Computed values

Formula, Symmetry, measured, Theory, Mean atomic volume [Å³/atom]
In₃PtY₄, P4/mmm, -, PET-OMAD-S (machine-learned potential), 24.3
AuSc, Pm3̄m, volume 19.14 Å³/atom (diffraction), PET-MAD-S 1.6 (machine-learned potential), 19.5
Y8FeGa2, C2/m, -, r2SCAN, 26.3
Ag₃Cu₅Ti, Imm2, -, PET-OMat-S (machine-learned potential), 14.4
Hf2TiRu4Al, Pmmm, -, HSE06, 15.3
HgBaKSb, F4̄3m, -, SevenNet-l3i5 (machine-learned potential), 38.2
Sc₃Lu₅C₆, P1, -, PET-OMat-S (machine-learned potential), 15.2
CoRu₄Mo, P6̄m2, -, PET-OMat-S (machine-learned potential), 13.7